{"formula": "WPO4F", "sg": "C2/c, #15", "case": "-1% biaxial strain in the (001) plane", "xc": "PET-OMat-S (machine-learned potential)", "energy relative to the unstrained cell [meV/atom]": 1.153, "mean in-plane stress, positive in tension [GPa]": -1.244}
{"formula": "M'-yttrium tantalate", "xc": "PBEsol", "energy relative to the P21 structure [meV/atom]": -61.71}
{"formula": "sodium hexafluorohafnate", "sg": "P-31m, #162", "xc": "r²SCAN", "energy of formation [eV per atom]": -3.6}
{"formula": "cubic spinel zinc gallate", "xc": "r²SCAN", "volume [Å³ per atom]": 10}
{"formula": "ZnAu2GeS4", "sg": "Pmn2_1, #31", "xc": "PET-OMAD-S (machine-learned potential)", "bulk modulus [GPa]": 40}
{"formula": "Ga5Te6", "sg": "C2/m, #12", "xc": "MACE-MPA-0 (machine-learned potential)", "energy of formation [eV per atom]": -0.2}
{"formula": "famatinite-type Cu3SbSe4", "measured": "volume = 22.59 Å³/atom (diffraction)", "xc": "PET-OMat-S (machine-learned potential)", "volume [Å³ per atom]": 23}
{"formula": "PbSbSe2I", "sg": "C2/m, #12", "case": "at 6 GPa", "xc": "HSE12", "calculated smallest direct gap [eV]": 1.650}